PBEsol gives Mn3Co4Ga (space group P4/mmm) a DOS within ~0.2 eV of E_F of 0.710 states/eV per atom, a spin polarization around the Fermi energy of 86.37 % and a maximum local spin moment of 2.724 Bohr magnetons. In the lab, CV2 (Pbcn) at ambient pressure shows a volume of 10.99 Å³/atom (diffraction). PBEsol gives zeta-Fe2N-type CV2 (at a pressure of 10 GPa) a mean atomic volume of 10.3 A^3/atom. PBEsol gives tetragonal Rh2CoFe5 (space group I4/mmm) (-1.5% (001) biaxial strain) a strain along the (001) plane normal of 1.765 %. HSE12 gives tetragonal Ta2CuSb3 (space group P-4m2) a stiffness matrix element C33 of 274.5 GPa, a stiffness matrix element C44 of 93.44 GPa, a polycrystalline Poisson's ratio ν (Hill average) of 0.249, a v_L (polycrystal) of 4.776 km s⁻¹, a v_t (polycrystal) of 2.760 km s⁻¹ and an elastic Debye temperature θ_D of 339.2 K. r2SCAN predicts that tetragonal ZrBa2O2Se2 (space group I4/mmm) (at the lattice parameters of Sr2ZrO2Se2) has a B_0 of 107 GPa. PBEsol predicts that TiCoSn (space group P-62m) has a DOS within ~0.2 eV of E_F of 0.649 states/eV per atom, a spin polarization around the Fermi energy of 31.22 % and a maximum local spin moment of 0.583 Bohr magnetons. In experiments on TiS2 (P-3m1), the volume is 18.96 Å³/atom (diffraction). r2SCAN+D3(BJ) predicts that 1T-titanium disulphide has a mean atomic volume of 19.0 A^3/atom. PBEsol gives rhombohedral BaB2GeO6 (space group R-3) a stiffness matrix element C33 of 119.2 GPa, a stiffness matrix element C44 of 34.58 GPa, a polycrystalline Poisson's ratio ν (Hill average) of 0.317, a v_L (polycrystal) of 6.319 km s⁻¹, a v_t (polycrystal) of 3.269 km s⁻¹ and an elastic Debye temperature θ_D of 480.2 K. PBEsol predicts that orthorhombic Ga3Hf2 (space group Cmcm) (+1.5% [010] uniaxial strain, lateral dimensions fixed) has a mean nearest-neighbour (NN) spacing of 2.632 Å, a shortest Hf–neighbor distance in the first coordination shell of 2.817 Å and a longest Hf–neighbour distance in the first coordination sphere of 3.130 Å. HSE06 gives tetragonal CdBe4Te5 (space group I-4m2) a computed lowest direct bandgap of 2.529 eV, an orientationally averaged effective hole mass (harmonic average) of 0.337 m_0 and a median optical excitation energy of 5.805 eV. AM05 gives orthorhombic Sn3RhCa4 (space group Pmm2) (remark: doubtful: it includes the strain energy of another functional's geometry) an E_form of -0.55 eV/atom. DD-RSH-CAM gives rhombohedral HfBi2BaO6 (space group R3) (at the lattice parameters of SrBi2HfO6) a photon energy at which the absorption coefficient reaches 10 μm⁻¹ of 4.728 eV, a 589 nm reflectivity of 14.80 %, a 589 nm refractive index of 2.250, a k at 589 nm of 0.000, a 193 nm refractive index of 2.735 and a k at 193 nm of 0.963.